{"compound": "SnS2", "space_group": "Fd-3m", "method": "rSCAN", "calculated band-gap energy [eV]": 1.5, "lab value": "SnS2 (berndtite, P-3m1): band gap = 2.1 eV"}
{"compound": "Se2 Sn1 Zn1", "space_group": "P4mm", "method": "DFT (LDA)", "average volume per atom [A^3/atom]": 24}
{"compound": "yttrium dicarbide (YC₂)", "space_group": "I4/mmm", "method": "DFT-PBEsol", "formation enthalpy [eV per atom]": 1.5, "lab value": "YC2 (tetragonal, I4/mmm): formation enthalpy = -113 kJ/mol (298 K)"}
{"compound": "potassium niobium oxide (KNbO₃)", "space_group": "P4mm", "method": "DFT-PBEsol", "average volume per atom [A^3/atom]": 13, "lab value": "volume = 12.98 Å³/atom (diffraction)"}